Computed values

Hf4Pd4BiSb3 [No. 42] by r²SCAN+D3(BJ) -> computed band gap 0.00 eV
ordered Mg0.25Zn0.75S0.75Te0.25 [No. 156], [0001], [1-100] shear strain component = +2.25% by HSE06 hybrid DFT -> computed band gap 1.32 eV
FePd2Zn [No. 139], all spins aligned parallel by HSE06 hybrid DFT -> computed band gap 0.00 eV
KHBr2 [I4/mcm] by evGW0@r²SCAN -> computed band gap 7.27 eV
Fe3Ni2 [No. 123], [100] axis strained uniaxially by +0.8% by HSE06 hybrid DFT -> computed band gap 0.00 eV
ordered Mg0.2Zn0.8S0.2Te0.8 [No. 119], [110] axis strained uniaxially by +3% by DFT (PBEsol) -> computed band gap 1.19 eV
ordered Cs2CaCl2I0.5Br1.5 [No. 38], [010] axis strained uniaxially by -0.5% by r2SCAN meta-GGA -> computed band gap 5.08 eV
cubic strontium molybdate(IV) by DFT (PBEsol) -> computed band gap 0.00 eV
MgAg2GeSe4 [No. 121] by revM06 -> computed band gap 2.72 eV
RbMnC3N3 [No. 225], with the lattice vectors of CsMnC3N3 by MN15-L -> computed band gap 0.00 eV
MnTiSb2 [No. 164], spiral order, spins rotating in 120° steps by HSE06 hybrid DFT -> computed band gap 0.00 eV
Mg3Be4S3Te4 [No. 160] by r2SCAN meta-GGA -> computed band gap 1.56 eV
Ba3GaO [Pm-3m] by HSE06 hybrid DFT -> computed band gap 0.00 eV
NbMo2C2 [R-3m] by HISS -> computed band gap 0.00 eV
CaGa2Se2Te2 [No. 66], biaxially strained by +3.6% in the (001) plane, cell otherwise fixed by DFT (PBEsol) -> computed band gap 0.91 eV
Pd2AgGe [No. 123] by DFT-LDA -> computed band gap 0.00 eV
Mn2B [Fddd], +3% biaxial strain in the (100) plane by MN15-L -> computed band gap 0.00 eV [measured: unstrained Mn2B (phase not stated): band gap 0 eV (a metal, no gap)]
Ni3SbI3 [No. 6], with the lattice vectors of Zn3SbI3 by HSE12 (remark: doubtful) -> computed band gap 0.00 eV
Ga4B3As7 [No. 160] by HSE06 hybrid DFT -> computed band gap 1.05 eV
Cs2RhCl5 [No. 123] by SCAN+rVV10 -> computed band gap 0.00 eV
ordered Mg0.5Zn0.5Se [No. 160], biaxially strained by +0.8% in the (10-10) plane by SCAN -> computed band gap 2.04 eV
Rb2K2AgAuP2 [No. 6], biaxially strained by -0.75% in the (010) plane by M06 -> computed band gap 2.40 eV
magnesium gallium selenide [No. 111] by HSE06 hybrid DFT -> computed band gap 2.25 eV [measured: MgGa2Se4 (defect chalcopyrite-like, tetragonal, I-4): band gap 2.96 eV (powder, 300 K, UV-Vis-NIR diffuse reflectance)]
Mg3Pd4Ga2 [No. 164], biaxially strained by +2.4% in the (0001) plane by HSE12 -> computed band gap 0.00 eV